Simulation summary

We ran DFT (PBEsol) on La23RhAl72 (P-6m2, #187) and found that its crystallographic density D_x is 4.25 g/cm3, its formation energy with respect to competing phases is 46 meV per atom and its density of states at the Fermi energy is 0.42 per eV per atom.
When tricalcium uranate (R-3, #148) is calculated with r2SCAN meta-GGA, the bulk modulus is 103 GPa.
When Sc2Zn2In (P4/mbm, #127) is calculated with r2SCAN meta-GGA, the formation enthalpy is -0.46 eV per atom.
When LiBa4Ta3O12 (Im-3m) is calculated with r2SCAN meta-GGA, the crystallographic density D_x is 7.73 g/cm3, the formation energy with respect to competing phases is 45 meV per atom and the cohesion energy is 6.59 eV per atom.
When a (210) slab of HfCuGe (Pnma, #62) is calculated with r2SCAN meta-GGA (remark: on (210), with the saddle 0.59 eV below the gas), the r2SCAN H2O(g) dissociative chemisorption barrier is 0.00 eV.
We ran r2SCAN meta-GGA on CsErCdTe3 (Cmcm, #63) and found that its energy cost of the most favourable interchange of two atoms of different species is 1.43 eV.
We ran r2SCAN meta-GGA on a (210) slab of AcGaO3 (Pm-3m, #221) and found that its ionisation energy is 5.43 eV.
We ran r2SCAN meta-GGA on FeRh4 (I4/m, #87) and found that its formation enthalpy is -0.07 eV per atom.
We ran r²SCAN+rVV10 on ScInSe2 (R-3m, #166) and found that its crystallographic density D_x is 5.27 g/cm3, its formation energy with respect to competing phases is 36 meV per atom and its cohesion energy is 4.43 eV per atom.
We ran r2SCAN meta-GGA on ErNiAl2 (Cmcm) and found that its bulk modulus is 102 GPa.
When Ni5ZrO4(BO3)2 (Pnma, #62) is calculated with r²SCAN+U, the smallest principal value of the conduction-band effective mass tensor is 2.94 m₀, the energy of the next band above the CBM at the same k-point, relative to the CBM is 0.14 eV, the minimum energy separation to the next conduction band for states near the CBM is 0.00 eV, the splitting between the spin-up and spin-down conduction band minima is 0.00 eV, the m_h* along the lightest direction is 2.39 m₀ and the highest hole effective mass in any crystal direction is 36.98 m₀.
We ran r2SCAN meta-GGA on Ga2V3O8 (Cmce, #64) and found that its magnetic moment per atom is 0.00 μB per atom.
We ran r2SCAN meta-GGA on TiV5C3 (C2/m, #12) and found that its formation enthalpy is -0.55 eV per atom.
When Sc4TiN5 (I4/m, #87) is calculated with r2SCAN meta-GGA (remark: 100% if the elements aren't told apart), the percentage area of the main crystallographic form in the equilibrium habit is 66 %.
When a (201) slab of Ti3Pd7 (C2/m, #12) is calculated with r2SCAN meta-GGA, the work function is 4.49 eV.
We ran r2SCAN meta-GGA on CsZnTl4 (Cmcm, #63) and found that its modulus of elasticity in shear is 9 GPa and its Young's modulus is 25 GPa.
We ran r2SCAN meta-GGA on YPd4Au7 (P-1, #2) and found that its bulk modulus is 147 GPa.
When zeta-Cu10Sn3 (P63/m, #176) is calculated with r²SCAN+rVV10, the formation enthalpy is 0.01 eV per atom.
We ran r2SCAN meta-GGA on a (110) slab of MgCoSi2 (Cmcm, #63) (treated as non-magnetic) and found that its surface energy σ is 1.23 J/m^2.
We ran r2SCAN meta-GGA on a (001) slab of Ti2Pd9Pb (P4/mmm, #123) and found that its surface energy σ is 1.26 J/m^2.
We ran r2SCAN meta-GGA on SrPt3ZnB (P6/mmm) and found that its elongation of the Wulff shape is 1, its flatness of the Wulff construction is 1.03, its percentage area of the main crystallographic form in the equilibrium habit is 43 %, its Wulff-averaged surface energy is 1.389 J/m^2, its ΔE_f (5 nm particle) is -0.633 eV per atom and its sphericity of the equilibrium crystal shape is 0.96.
When Pt3Bi4Te2 (P21, #4) is calculated with DFT (PBEsol), the formation enthalpy is -0.31 eV per atom.
We ran derived from HSE06, and from the study of self-trapping (r²SCAN, with the carrier's self-interaction removed), with any spin-orbit correction on Ca2HfO4 (Pbam, #55) and found that its calculated bandgap with any SOC correction, minus the depth of the electron polaron level is 4.67 eV.
We ran DD-r²SCANH with spin-orbit coupling on wurtzite-stannite copper cadmium germanium sulfide and found that its calculated bandgap is 1.75 eV. In experiments on Cu2CdGeS4 (Pmn21), the band gap is 2.04 eV (powder, external quantum efficiency edge).
We ran HSE06+D3 on MoTeSe (P-3m1, #164) and found that its formation enthalpy is -0.52 eV per atom.
When a (11-20) slab of Sn3WO6 (R-3, #148) (slab: large) is calculated with the study of adsorption in HSE06+D4 (starting from r²SCAN's structures), the ΔE_ads(OH) at the HSE06-D4 level is 0.28 eV.
We ran r2SCAN meta-GGA on a (110) slab of trirutile-type magnesium tantalate and found that its E_vac − E_CBM (semilocal DFT) is 4.46 eV and its IE (semilocal DFT) is 7.86 eV.
When Fe3NiSi (P213, #198) is calculated with r2SCAN meta-GGA, the magnetic moment per atom is 1.73 μB per atom.
When a (010) slab of Hf3Nb2B6 (Cmmm, #65) is calculated with r2SCAN meta-GGA, the surface energy σ is 2.74 J/m^2.
When TiNb2B4 (Immm, #71) is calculated with DFT (PBEsol), the bulk modulus is 275 GPa.
When BaTeS3 (Pnma, #62) is calculated with DD-r²SCANH with spin-orbit coupling, the lowest direct band-to-band transition energy minus band gap in DD-r2SCANH is 0.22 eV.
When a (100) slab of Ti5CuSb2 (I4/mcm, #140) is calculated with r2SCAN meta-GGA, the ΔE_F* (r2SCAN) is -2.891 eV.